Simulation summary

HSE06 predicts that the V(In)⁰ defect in InGaTe₃ (space group P1) (30-atom supercell) has a calculated largest energy gap near the Fermi level of 1.379 eV and a calculated electronic gap between occupied and empty levels of 0.000 eV.
vdW-DF2 predicts that spinel GeCu₂O₄ (remark: doubtful: the run may have ended in a false, metastable or unconverged electronic or spin state) has a calculated largest energy gap near the Fermi level of 0.942 eV and a calculated electronic gap between occupied and empty levels of 0.000 eV.
HSE06 gives a neutral Al vacancy (site 1 of 2) in Ga2AlP3 (space group Pm) (24-atom cell) (remark: doubtful: the moment doesn't fit the electron count, so bands are partly filled on this k-mesh) a calculated largest energy gap near the Fermi level of 1.295 eV, a calculated electronic gap between occupied and empty levels of 0.000 eV, a net spin magnetic moment per cell of 1.25 μB and a maximum spin magnetic moment on a single atom of 0.255 μB.
HSE06 predicts that the V(O)⁰ defect in RaCoO₆At (space group P312) (27-atom supercell) (remark: doubtful) has a calculated largest energy gap near the Fermi level of 1.516 eV.
HSE06 gives Cd3Zn2SeTe4 (space group R3m) a calculated largest energy gap near the Fermi level of 1.358 eV and a calculated electronic gap between occupied and empty levels of 1.358 eV.
HSE06 gives the V(H)⁰ defect in BaHSI (space group P6₃mc) (32-atom supercell) a calculated largest energy gap near the Fermi level of 2.834 eV, a calculated electronic gap between occupied and empty levels of 2.017 eV and a net spin magnetic moment per cell of 1 μB.
r²SCAN gives the Rh(Zr) defect in t-zirconia (1-in-16 replacement) (remark: doubtful) a calculated largest energy gap near the Fermi level of 1.291 eV. Measurements on undoped ZrO2 (tetragonal, P42/nmc) find a band gap of 5.8 eV.
HSE06 gives LiZrPtGa (space group F4̄3m) a calculated largest energy gap near the Fermi level of 1.798 eV and a calculated electronic gap between occupied and empty levels of 1.798 eV.
HSE06 predicts that the V(In)⁰ defect in a sheet of InSbSSe₂ (35-atom supercell) (remark: doubtful: the cells may differ in a second way, such as a distortion that only some of them made, so their differences needn't come from the stated change) has a calculated largest energy gap near the Fermi level of 0.841 eV.
AK13 predicts that Mg2GeSi2O8 (space group C2/m) has a calculated largest energy gap near the Fermi level of 4.771 eV and a calculated electronic gap between occupied and empty levels of 4.771 eV.
r2SCAN+SOC gives β-ZnP2 (space group P21/c) a calculated largest energy gap near the Fermi level of 0.965 eV and a calculated electronic gap between occupied and empty levels of 0.965 eV. In experiments on it, the band gap is 1.6 eV (beta, monoclinic, exciton optical spectroscopy).
PBEsol+D3(BJ) predicts that the Te(Se) defect (site 2 of 2) in InSbSe (space group Cm) (1-in-12 replacement) has a calculated largest energy gap near the Fermi level of 0.918 eV and a calculated electronic gap between occupied and empty levels of 0.918 eV.
HSE06 predicts that the V(Se)⁰ defect (site 1 of 2) in Zn₃SSeTe (space group Pm) (24-atom supercell) has a calculated largest energy gap near the Fermi level of 1.581 eV and a calculated electronic gap between occupied and empty levels of 1.581 eV.
PBEsol predicts that the Mg(Ga)⁰ defect (site 2 of 2) in Mg₃Ga₂Si₃N₈ (space group P4̄) (32-atom supercell) has a calculated largest energy gap near the Fermi level of 3.165 eV and a calculated electronic gap between occupied and empty levels of 0.000 eV.
HSE06+SOC gives a neutral S vacancy in Mn2SCl2 (space group C2/m) (30-atom cell) a calculated largest energy gap near the Fermi level of 1.711 eV, a calculated electronic gap between occupied and empty levels of 1.711 eV, a net spin magnetic moment per cell of 0.037 μB, a maximum spin magnetic moment on a single atom of 4.515 μB and a largest absolute orbital contribution to an atom's magnetic moment of 0.001 μB.
r2SCAN+rVV10 gives ordered Mg₀.₁₂₅Hg₀.₅Zn₀.₃₇₅S (space group P3m1) a calculated largest energy gap near the Fermi level of 0.860 eV and a calculated electronic gap between occupied and empty levels of 0.860 eV.
HSE06 predicts that the S(Se) defect (site 1 of 7) in Cd₅Zn₂Se₇ (space group Cm) (1-in-21 replacement) has a calculated largest energy gap near the Fermi level of 1.586 eV and a calculated electronic gap between occupied and empty levels of 1.586 eV.
HSE06+D3(BJ) gives the Se(Hg)⁰ defect in mercury selenide (HgSe) (space group Pnma) (32-atom supercell) a calculated largest energy gap near the Fermi level of 0.874 eV and a calculated electronic gap between occupied and empty levels of 0.874 eV. When undoped HgSe (F-43m) is measured, the band gap is 0.0 eV (zero-gap material).
r²SCAN predicts that the Vac(O)⁰ defect (site 5 of 5) in Ca₂VMnO₇ (space group Cm) (33-atom supercell) has a calculated largest energy gap near the Fermi level of 0.948 eV and a calculated electronic gap between occupied and empty levels of 0.948 eV.
r²SCAN predicts that Na2SrSnI6 (space group R3) has a calculated largest energy gap near the Fermi level of 3.316 eV and a calculated electronic gap between occupied and empty levels of 3.316 eV.
HISS predicts that S substituting for O (next to 2 Ge and 1 Si) in GeSiO4 (space group Cmmm) (1 in 32) has a calculated largest energy gap near the Fermi level of 5.321 eV and a calculated electronic gap between occupied and empty levels of 5.321 eV.
DSH gives SnGe₆STe₆ (space group Cm) a calculated largest energy gap near the Fermi level of 0.561 eV and a calculated electronic gap between occupied and empty levels of 0.561 eV.
HSE06 gives the V(Te)⁰ defect (site 3 of 6) in ordered Hg₀.₃₇₅Zn₀.₆₂₅Te (space group Cm) (32-atom supercell) a calculated largest energy gap near the Fermi level of 1.379 eV and a calculated electronic gap between occupied and empty levels of 1.379 eV.
HSE06 predicts that a neutral Mg interstitial in RbMgH2F (space group P4/mmm) (40-atom cell) has a calculated largest energy gap near the Fermi level of 2.441 eV and a calculated electronic gap between occupied and empty levels of 1.542 eV.